| formula | space group | system | experimental value | functional | result |
|---|---|---|---|---|---|
| BPO<sub>4</sub> | P1 | (001) biaxial strain, ε<sub>∥</sub> = -3%, ε<sub>⊥</sub> = 0 | - | DFT-PBEsol | hole mass (harmonic mean over directions) 4.231 m_e; energy relative to the unstrained cell 10.02 meV/atom; mean in-plane stress, positive in tension -5.504 GPa |
| BiI<sub>3</sub> | - | ultrathin sheet | - | DFT-r2SCAN | electron affinity 3.90 eV |
| SnWSeTe3 | P3m1 | at 2 GPa | - | rev-vdW-DF2 | lattice constant a 3.566 Å; lattice constant c 14.11 Å; density 8.172 g/cm³; mean distance to the nearest neighbour 2.805 Å; shortest distance from Sn to its first shell of neighbours 2.688 Å; longest distance from Sn to its first shell of neighbours 2.688 Å |
| Cu<sub>3</sub>Zn<sub>2</sub>O<sub>5</sub> | R-3m | - | - | DFT (LDA) | density of states within about 0.2 eV of the Fermi level 0.782 states/eV per atom; largest spin moment on one atom 0.000 μB |
| PtIrAlAs | Pmn2<sub>1</sub> | - | - | DFT-PBE | theoretical band gap 0.00 eV |
| WMoS<sub>3</sub>Se | P3m1 | -1% biaxial strain parallel to (0001) | - | MACE-MPA-0+D3(BJ) (machine-learned potential) | volume 18.2 Å³ per atom |
| Na<sub>2</sub>O | Pn-3m | in the unit cell of Ag<sub>2</sub>O | - | DFT-PBEsol | theoretical smallest direct gap 0.803 eV |
| ordered In<sub>0.25</sub>Ga<sub>0.75</sub>Se | P3m1 | +1% biaxial strain parallel to (0001) | - | r2SCAN+rVV10 | hole mass (harmonic mean over directions) 0.255 m_e; energy relative to the unstrained cell 1.797 meV/atom; mean in-plane stress, positive in tension 1.093 GPa |
| CuSe | - | ultrathin sheet | - | DFT (LDA) | density of states within about 0.2 eV of the Fermi level 0.578 states/eV per atom |
| YPb<sub>2</sub>Ge<sub>2</sub> | P-3m1 | - | - | DFT-PBE | volume 29.0 Å³ per atom |
| α-BiI | - | - | band gap 0.17 eV (roughly, a direct gap, at 80 K, by angle-resolved photoemission, on a single crystal) | HSE06@PBE | theoretical smallest direct gap 0.958 eV |
| ZrTeO<sub>4</sub> | Cmmm | - | - | SevenNet-l3i5 (machine-learned potential) | lowest optical phonon at the zone centre (negative if imaginary) -311.3 cm⁻¹ |